With DFT-r2SCAN, we obtain for KCu3O4 [P4/mmm] a ρ of 4.23 g/cm³, a ΔE vs. competing phases of 36 meV atom⁻¹ and a cohesive energy (E$_{coh}$) of 3.91 eV atom⁻¹.
With DFT-r2SCAN, we obtain for H$_2$MgMnO$_4$ [Fdd2, no. 43] a magnetic moment of 0.0 μ_B/atom.
Calculations on Ba$_2$GaPd$_4$Sn [P2$_1$/m, no. 11] with r2SCAN+rVV10 yield a magnetic moment of 0.0 μ_B/atom.
Calculations on CuFeSe$_2$ [P$\bar{4}$2m, no. 111] with DFT-r2SCAN yield a conduction band edge spin splitting of 0.00 eV.
Calculations on H$_3$Sc [Fm$\bar{3}$m, no. 225] with DFT-r2SCAN yield a magnetic moment of 0.0 μ_B/atom.
Calculations on Al$_2$HfTi$_3$ [P$\bar{6}$m2, no. 187] with anisotropic Eliashberg theory in PBEsol yield a T$_c$ (aniso. Eliashberg) of 1.3 K.
With r2SCAN+rVV10, we obtain for Ca$_2$Mn$_3$O$_8$ [C2/m, no. 12] a maximum magnetic moment on an individual atom of 2.50 μ_B, a magnetization of 0.00 T and a ferromagnetic stabilization energy relative to the lowest competing magnetic order of -11 meV per magnetic atom. Measurements on Ca2Mn3O8 (C2/m) find an ordered moment of 2.5 μB (for Mn, give or take 0.2, the larger of two Mn sites' moments, at 4 K, by neutron diffraction, on a powder).
Calculations on BiLaMn$_2$O$_6$ [Cc, no. 9] (double counting: following, kelvin: 600) with PBEsol+DMFT at 600 K yield a proportion of states on the magnetic ions at that gap's poorer edge of 70 %.
Calculations on Br$_3$SbXe [I2$_1$3, no. 199] with r2SCAN+rVV10 yield a heat of formation of -0.6 eV atom⁻¹.
Calculations on TbNiGa [P-62m] with DFT-PBE yield a heat of formation of -0.6 eV atom⁻¹.
With DFT-r2SCAN, we obtain for Be₂NaRbSb₂ [P-3m1, #164] a ρ of 3.88 g/cm³, a ΔE vs. competing phases of 28 meV atom⁻¹ and a cohesive energy (E$_{coh}$) of 2.74 eV atom⁻¹.
Calculations on Br$_3$InK [P$\bar{3}$, no. 147] with r2SCAN+rVV10 yield a magnetic moment of 0.0 μ_B/atom.
With DFT-PBE, we obtain for CoIr$_5$ScU [P4/mmm, no. 123] a heat of formation of -0.6 eV atom⁻¹.
Calculations on double perovskite Cl$_6$Cs$_2$NaY with PBE0 yield a calculated minimum vertical gap between the valence and conduction bands of 7.32 eV and a ρ of 3.08 g/cm³.
With DFT-PBEsol, we obtain for Ba$_2$CoO$_6$Sb [C2/c, no. 15] a magnetic moment of 0.0 μ_B/atom.
With DFT-r2SCAN, we obtain for Br$_2$CsRb [R$\bar{3}$m, no. 166] a magnetic moment of 0.0 μ_B/atom.
Calculations on Rb2CuCrCl6 [Fm-3m] with DFT-PBE yield a maximum magnetic moment on an individual atom of 2.81 μ_B, a magnetization of 0.00 T and a ferromagnetic stabilization energy relative to the lowest competing magnetic order of -9 meV per magnetic atom.
Calculations on BaGaSn [I4$_1$md, no. 109] with DFT-r2SCAN yield a ρ of 5.69 g/cm³, a ΔE vs. competing phases of 68 meV atom⁻¹, a cohesive energy (E$_{coh}$) of 3.32 eV atom⁻¹ and a total density of states (TDOS) at E$_F$ of 0.60 per eV per atom.
With DFT-r2SCAN, we obtain for BCaRh$_2$ [P6$_2$22, no. 180] a volume per atom of 15 Å3/atom.
With DFT-HSE06, we obtain for alpha-UO3 [P-3m1] a volume per atom of 12 Å3/atom. In experiments on UO3 (Pm-3m), the volume is 17.82 Å³/atom (diffraction).
Calculations on CrO$_3$Sb [Pnma, no. 62] with r2SCAN+U yield a ρ of 6.46 g/cm³.
With DFT-r2SCAN, we obtain for N$_2$OTa$_2$ [Pnma, no. 62] a heat of formation of -1.8 eV atom⁻¹.
Calculations on TlPb4SbO6 [Cmm2] with r2SCAN+rVV10 yield a modulus of rigidity (G) of 13 GPa and a Young's modulus of 35 GPa.
With DFT-r2SCAN, we obtain for CdEu$_2$Pt$_2$ [Immm, no. 71] a heat of formation of -0.9 eV atom⁻¹.